First-principles data

| crystal | symmetry | system | functional | remark | result | measured |
|---|---|---|---|---|---|---|
| Mg₄ZnSiAl₄ | Pmma, orthorhombic | superlattice period 2 + 2 | LDA | - | D(E) averaged from about 0.4 eV below to about 0.4 eV above EF 0.374 states/eV per atom | - |
| CaSrNa₂Sb₂ | P4̄m2, tetragonal | superlattice period 2 + 2 | PET-MAD-S 1.6 (machine-learned potential) | - | V/N 35 A^3/atom | - |
| MoWV8 | P4/m | 1 + 1 superlattice | r²SCAN | - | formation energy per atom 0.0 eV per atom | - |
| In₂Mg₄CaSrO₂ | P4/mmm, tetragonal | superlattice period 2 + 2 | r²SCAN | - | V/N 20 A^3/atom | - |
| V2Ru4ZnSi | P4/mmm | 1 + 1 superlattice | r²SCAN | - | spectral reflectance at 589 nm 64.14 %; index of refraction at 193 nm 1.281; extinction coefficient κ (λ = 193 nm) 2.329 | - |
| InCdPt₁₀ | Cmmm, orthorhombic | superlattice period 1 + 1 | MS-PBEl | doubtful: it includes the strain energy of another functional's geometry | formation energy per atom -0.2 eV per atom | - |
| IrGaV₆ | F4₁32, cubic | superlattice period 2 + 2 | r²SCAN | - | calculated band gap Eg 0.0 eV | - |
| Sc₄BC | P4̄m2, tetragonal | superlattice period 2 + 2 | GGA-PBEsol | - | D(E) averaged from about 0.4 eV below to about 0.4 eV above EF 1.019 states/eV per atom | - |
| CdZnBa₄ | P4/nmm, tetragonal | superlattice period 2 + 2 | r²SCAN | - | V/N 45 A^3/atom | - |
| AuBa₂As | Fm3̄m, cubic | - | GGA-PBEsol | - | formation energy per atom -0.9 eV per atom | - |
| AgCuCoSn | Pmmm | - | vdW-DF-cx | - | calculated band gap Eg 0.0 eV | - |
| Sn₂In₂SrBaH₂ | Pc, monoclinic | superlattice period 2 + 2 | r²SCAN+D3(BJ) | doubtful: it includes the strain energy of another functional's geometry | formation energy per atom -0.6 eV per atom | - |
| scheelite-type BaWO4 | I41/a | - | BLYP+U | doubtful | conduction-band effective mass 1.65 m_e | - |
| InTlNb₆ | Pm3̄, cubic | superlattice period 1 + 1 | SevenNet-0 (machine-learned potential) | - | V/N 19 A^3/atom | - |
| Al₃CuAg₂W₂ | P4mm, tetragonal | - | LDA | doubtful: it includes the strain energy of another functional's geometry | formation energy per atom 0.2 eV per atom | - |
| ceria (cerium dioxide) | Fm3̄m, cubic | - | HSE06 | - | calculated band gap Eg 3.6 eV | band gap 3.2 eV (fluorite, single crystal, UV-visible absorption) |